DFT results

Compound; Symmetry; Case; Method; Remark; Result; expt.
CdZnH2F2; No. 65; at 15 GPa; GGA-PBEsol; -; "largest F–ligand distance in the first coordination shell 1.905 Å; (V − V_0)/V_0 -14.04 %"; -
Ni; Fm-3m; -; DFT-LDA; -; net spin moment 0.6 μB per atom; saturation moment per atom 0.61 μB (fcc)
MoOs2Al; No. 225; on the lattice of MoFe2Al; DFT-LDA; -; "density of states within about 0.2 eV of the Fermi energy 0.419 states/eV per atom; average Fermi velocity 4.713 10⁵ m/s"; -
CdZnBr4; -; sheet, on the lattice of CdZnCl4; HSE; -; E_vac − E_CBM 3.0 eV; -
Fe3Pt4Ni5; Pmmm; -; EAM (force field); -; "arithmetic mean of the Voigt and Reuss shear moduli 54.03 GPa; E_VRH 148.2 GPa; Poisson's ratio (Voigt–Reuss–Hill average) 0.372; aggregate compressional wave velocity V_P 4.300 km s⁻¹; polycrystalline shear wave velocity 1.942 km s⁻¹; θ_D from the mean sound velocity 284.8 K"; -
willemite-II silicon nitride; No. 220; +1% biaxial strain in the (001) plane; GGA-PBE; -; "elastic strain energy 2.166 meV/atom; mean in-plane stress σ_∥ (positive = tensile) 3.670 GPa"; -
hcp La; P63/mmc; +2% biaxial strain in the (0001) plane; r²SCAN; doubtful; density of states within about 0.2 eV of the Fermi energy 1.460 states/eV per atom; -
B1 silver bromide; -; started as rocksalt; r2SCAN+D3(BJ)+SOC; -; calculated band gap 1.2 eV; band gap 2.81 eV (approximate)
Ca2ZrTiO6; No. 99; -; SevenNet-0 (machine-learned potential); "doubtful: it relaxed to a cell whose proportions differ from the given one's by over 8%; without LO-TO splitting"; highest optical phonon frequency at Γ 783 cm-1; -
Ge2SSe; No. 11; +1.5% uniaxial strain along [010], other dimensions held; rev-vdW-DF2; -; "hole effective mass (harmonic mean over directions) 0.534 m_0; elastic strain energy 1.227 meV/atom; uniaxial stress (tension positive) 1.304 GPa"; -
HfZrS4; -; sheet, +3.6% uniaxial strain along a shortest lattice vector, other dimensions held; DFT-LDA; -; "elastic strain energy 12.25 meV/atom; 2D uniaxial stress σ (positive in tension) 2.836 N/m"; -
TiCu; No. 51; -; GGA-PBE; -; net spin moment 0.2 μB per atom; -
Al2PAs; No. 166; -; GGA-PBEsol; -; "a 3.607 Å; c 18.13 Å; crystallographic density D_x 3.897 g cm⁻³; mean nearest-neighbour distance 2.548 Å"; -
CdZnIn4O8; No. 216; -; vdW-DF-cx; doubtful: it includes the strain energy of another functional's geometry; formation energy from the elements -1.6 eV per atom; -
RbKCa2F6; No. 225; +1% uniaxial strain along [001]; r²SCAN; -; "crystallographic density D_x 2.995 g cm⁻³; mean nearest-neighbour distance 2.407 Å; distance from potassium to the closest atom in its first coordination shell 3.138 Å; largest K–ligand distance in the first coordination shell 3.155 Å; average Poisson strain -0.136 %"; -
silica; No. 63; -; r²SCAN; doubtful: it includes the strain energy of another functional's geometry; formation energy from the elements -2.9 eV per atom; SiO2 (cristobalite): formation enthalpy -909.5 kJ/mol (298 K)
GeMo3C3Sn; No. 156; at 10 GPa; GGA-PBE; -; (V − V_0)/V_0 -6.999 %; -
In2Ga2AlAs5; No. 44; +1.2% biaxial strain in the (001) plane; GGA-PBEsol; -; calculated direct band gap 0.157 eV; -
AlB3N2As2; R3m; -; GGA-PBEsol; -; density of states within about 0.2 eV of the Fermi energy 0.041 states/eV per atom; -
magnesium niobate; No. 65; -; GGA-PBEsol; doubtful; effective mass of electrons 0.98 m_0; -
Zn2Cd4SeTe5; No. 25; +2.4% biaxial strain in the (010) plane, other dimensions held; r2SCAN+D3(BJ); -; calculated band gap 0.9 eV; -
rock-salt lithium chloride; No. 225; -; GW (G₀W₀@LDA); -; calculated band gap 9.0 eV; band gap 9.4 eV (NaCl structure)
Hf2Zr2SnS10; No. 164; -; PET-OMAD-S+D3(BJ) (machine-learned potential); -; formation energy from the elements -1.5 eV per atom; -
SnSiO4; No. 65; -1.6% biaxial strain in the (100) plane; GGA-PBE; without LO-TO splitting; highest optical phonon frequency at Γ 835 cm-1; -
Zr2S3Se; No. 156; -; PBE+D3(BJ); -; calculated band gap 0.4 eV; -
Sn9Si3O16; No. 21; -3% biaxial strain in the (001) plane; GGA-PBEsol; -; mean atomic volume 14 Å^3/atom; -
VNbO4; No. 113; spins alternating (100) planes; r²SCAN; doubtful: it includes the strain energy of another functional's geometry; relative energy vs. FM start 67.93 meV per V atom; -
zinc-blende CdS; F-43m; at 2 GPa; GGA-PBEsol; -; "a 5.774 Å; crystallographic density D_x 4.984 g cm⁻³; mean nearest-neighbour distance 2.500 Å; distance from sulfur to the closest atom in its first coordination shell 2.500 Å; largest S–ligand distance in the first coordination shell 2.500 Å; (V − V_0)/V_0 -3.061 %"; "CdS (cubic, F-43m) at ambient pressure: density 4.82 g/cm³; CdS (zincblende, F-43m) at ambient pressure: a = 5.83 Å (300 K)"
14H-silicon carbide; -; -; r²SCAN; -; "a 3.078 Å; c 35.23 Å; crystallographic density D_x 3.225 g cm⁻³; mean nearest-neighbour distance 1.885 Å; minimum pair distance r_min around Si sites 1.884 Å"; "a = 3.08, c = 35.277 Å (diffraction); SiC (phase not stated): density 3.21 g/cm³ (pore-free)"
Y2Se2HI; No. 25; -; GW (G₀W₀@LDA); doubtful: the step to a band edge, which was taken from another method's bands, may not hold here; calculated band gap 0.9 eV; -
Ga3TeSe2; No. 8; -; PBE+D3(BJ); -; "distance from gallium to the closest atom in its first coordination shell 2.438 Å; largest Ga–ligand distance in the first coordination shell 2.672 Å"; -
Fe2NiSi; No. 216; at 20 GPa; DFT-LDA; -; net spin moment 0.9 μB per atom; Fe2NiSi (inverse Heusler, Hg2CuTi type, F-43m) at ambient pressure: saturation moment per atom 1.025 μB (SQUID magnetometry)